| Crystal | Symmetry | System | Theory | Remark | Result | expt. |
|---|---|---|---|---|---|---|
| CoMnO₃ | #148 | (0001)-plane biaxial strain: -0.8% | PBEsol | not the ground state | DOS near EF (about ±0.2 eV) 0.811 states/eV per atom; near-EF spin polarization -46.06 %; maximum local spin moment 2.726 Bohr magnetons; total energy per atom referenced to zero strain 1.337 meV atom⁻¹; avg. in-plane stress (+ = tension) -2.490 GPa | - |
| PbZnSe₂ | #156 | - | rVV10 | - | formation energy from the elements -0.46 eV/atom | - |
| Zn₂PI | #160 | at p = 0.5 GPa | PBEsol | - | volume per atom 24.7 Å³ per atom | - |
| Sc2BC2 | I4/mmm | - | PBEsol | - | DOS near EF (about ±0.2 eV) 0.381 states/eV per atom | - |
| Sr₂PbZrO₆ | #123 | - | MACE-MPA-0 (machine-learned potential) | without LO-TO splitting | highest Γ-point phonon frequency 701 cm^-1 | - |
| monoclinic sodium hydroxide | - | (010)-plane biaxial strain: +2.25% | CHGNet 0.3.0 (machine-learned potential) | doubtful | total energy per atom referenced to zero strain 1.331 meV atom⁻¹; avg. in-plane stress (+ = tension) 0.749 GPa | - |
| In5BP6 | Cm | - | LDA | - | electron effective mass m* 0.07 m_e | - |
| Bi₂As₂SeTe₂S₃ | - | two-dimensional crystal | PBE0@PBE | doubtful | electron affinity χ 4.54 eV | - |
| Be₃ZnO₄ | #38 | - | PET-OMAD-S+D3(BJ) (machine-learned potential) | - | volume per atom 8.2 Å³ per atom | - |
| KMoTl₂F₆ | #225 | - | MACE-MPA-0 (machine-learned potential) | - | volume per atom 20.0 Å³ per atom | volume 18.09 Å³/atom (diffraction) |
| BaCaTi₂O₆ | #225 | (111)-plane biaxial strain: +1.5% | PBE0 | - | calculated min. direct gap 3.841 eV | - |
| CdMg4SeTe4 | R-3m | - | MACE-MPA-0 (machine-learned potential) | without LO-TO splitting | highest Γ-point phonon frequency 256 cm^-1 | - |
| AgInSSe | I212121 | - | PBE | - | formation energy from the elements -0.43 eV/atom | - |
| PbSnO₂ | #99 | - | r2SCAN+rVV10 | without LO-TO splitting | highest Γ-point phonon frequency 459 cm^-1 | - |
| LuGaO₃ | #194 | (112̄0)-plane biaxial strain: -2.4% | PBE | - | avg. in-plane stress (+ = tension) -6.224 GPa | - |
| cubic lead titanate | #221 | - | HSE06 | - | calculated min. direct gap 2.712 eV | - |
| Co₃N₄ | #227 | at the lattice parameters of Co₃O₄ | PBEsol | doubtful | mean NN distance 1.855 Å; avg. NN distance at the N site (4 neighbors) 1.913 Å | - |
| BiSbSe₃ | #160 | - | PET-OMAD-S+D3(BJ) (machine-learned potential) | without LO-TO splitting | highest Γ-point phonon frequency 200 cm^-1 | - |
| ScNiAl | #38 | - | PBE | - | formation energy from the elements -0.59 eV/atom | - |
| K₂TlScBr₆ | #225 | at p = 8 GPa | LDA | - | volume per atom 28.7 Å³ per atom | - |
| Sn₃TiS₄Se₄ | #156 | - | PBEsol | doubtful: the gap is so narrow that the bands may be inverted | orientationally averaged effective hole mass (harmonic average) 0.176 m_e | - |
| CaCdCl₄ | - | two-dimensional crystal | HSE06 | - | ionization potential (IP) 8.95 eV | - |
| BaSi₆N₈ | #44 | (100)-plane biaxial strain: -1% | MACE-MPA-0 (machine-learned potential) | - | volume per atom 12.1 Å³ per atom | - |
| Sc₂In₂AlGaN₆ | #6 | - | PBE | - | lattice parameter a 5.537 Å; lattice parameter b 3.178 Å; c 7.674 Å; volumetric mass density 6.151 g/cm3; mean NN distance 2.179 Å; conventional unit cell angle β 90.19 deg | - |
| GaS | - | sheet | PBE | doubtful | electron affinity χ 3.82 eV | - |
| SnZrO₃ | #221 | - | PBE | - | volume per atom 14.7 Å³ per atom | - |
| orthorhombic-I hafnium oxide | - | - | HSE06@PBE | - | calculated VBM–CBM gap 5.86 eV | HfO2 (phase not stated): band gap 6.0 eV (gate dielectric) |
| Na2TaNbO6 | P4/mmm | - | SevenNet-0 (machine-learned potential) | - | stiffness matrix element C44 67.37 GPa; polycrystalline Poisson's ratio ν (Hill average) 0.279; vL (polycrystal) 7.633 km s⁻¹; aggregate shear-wave velocity VS 4.228 km s⁻¹; θD from elastic constants 600.2 K | - |
| Zr₃TiO₈ | #25 | - | SevenNet-0 (machine-learned potential) | - | volume per atom 11.4 Å³ per atom | - |
| tetragonal GeS2 | I-42d | - | LDA | - | calculated VBM–CBM gap 2.22 eV | GeS2 (phase not stated): band gap 3.4 eV |
| Li₂CoC₂O₆ | #43 | - | r2SCAN | - | maximum local spin moment 2.680 Bohr magnetons | - |
| InAlPAs | #25 | (001)-plane biaxial strain: -4.5% | GW (G0W0 from PBEsol) | - | calculated min. direct gap 1.819 eV | - |